Q: What does HSE06 give for monoclinic Rb2Ti6O13 (C2/m, no. 12) (remark: without LO-TO splitting)?
A: The maximum zone-center phonon frequency (no LO-TO splitting) is 925 cm^-1.

Task: estimate the Boltzmann equation in PET-OMAD, on a structure that the potential relaxed and DFT didn't result for Mg2PtO4 (Cmmm) (temperature: 300).
Answer: Tr(κL)/3 at 300 K (BTE, ML interatomic potential) 22.63 W/m-K, MLIP-BTE lattice thermal conductivity κL in the best-conducting direction at 300 K 43.09 W/m-K, lowest directional lattice thermal conductivity at 300 K from the Boltzmann transport equation with a machine-learning interatomic potential 11.85 W/m-K, max/min LTC anisotropy at 300 K (MLIP-BTE) 3.64, mean lattice contribution to the thermal conductivity at 300 K with all elements monoisotopic (Boltzmann equation, machine-learnt potential) 23.15 W/m-K and mean relative phonon linewidth at 300 K (BTE, machine-learning potential) 1.5 %

Q: What does GGA-PBEsol give for AlB2-type TiB2?
A: The electrical resistivity of a square nanowire 8 nm wide at 300 K is 31.1 μΩ cm.

Task: estimate the r²SCAN result for laitakarite (Bi4Se3) (R-3m, no. 166).
Answer: intrinsic Seebeck coefficient S at 300 K (consensus of both scattering models) 0 μV/K

Q: What does a calculation of effective masses (r²SCAN on HSE06's structure, without spin-orbit coupling) give for trigonal ZnSnTeO6 (P312, no. 149)?
A: The ⟨mh*⟩ is 3.84 m_e, the electron density-of-states effective mass is 0.26 m_e, the smallest principal value of the conduction-band effective mass tensor is 0.26 m_e, the maximum directional electron effective mass is 0.29 m_e, the interband spacing to the next-higher band at the electron band edge is 4.38 eV and the density of states effective mass of holes mdh is 12.72 m_e.

Q: What does GGA-PBEsol give for MgAl (P4/nmm)?
A: The smallest principal value of the phonon-limited resistivity tensor at 300 K is 4.17 μΩ cm, the ratio of the resistivity along the least conductive direction to that along the most conductive is 1.47, the phonon-limited electrical resistivity at 77 K from the Ziman formula is 0.68 μΩ cm, the phonon-limited (1/ρ)(dρ/dT) at T = 300 K is 0.369 % per K, the electron mean free time in the Drude model at 300 K is 11.5 fs and the DFT-PBEsol intraband plasma frequency is 9.55 eV.

When TeO2 (P212121) is measured, the volume is 15.23 Å³/atom (diffraction).
Task: estimate the r²SCAN+rVV10 result for γ-TeO2.
Answer: atomic volume 15.9 Å³ per atom

Task: estimate the r²SCAN+rVV10 result for monoclinic K2TeSe4 (C2/m, no. 12).
Answer: ρ 4.18 g/cm³, ΔE vs. competing phases -25 meV/atom and cohesive energy 2.90 eV atom⁻¹

Task: estimate the r²SCAN result for orthorhombic Pd2As (Cmc21, no. 36).
Answer: magnetic moment 0.00 μB per atom

Q: What does r²SCAN give for tetragonal Li2CN2 (I4/mmm, no. 139)?
A: The CBM effective mass is 0.75 m_e.

Q: What does r²SCAN+rVV10 give for trigonal Ca2CuBe2As3 (P3m1, no. 156)?
A: The magnetic moment is 0.00 μB per atom.

Task: estimate the r²SCAN+rVV10 result for Cs2GeSe4 (C2/m).
Answer: static dielectric constant ε0 6.8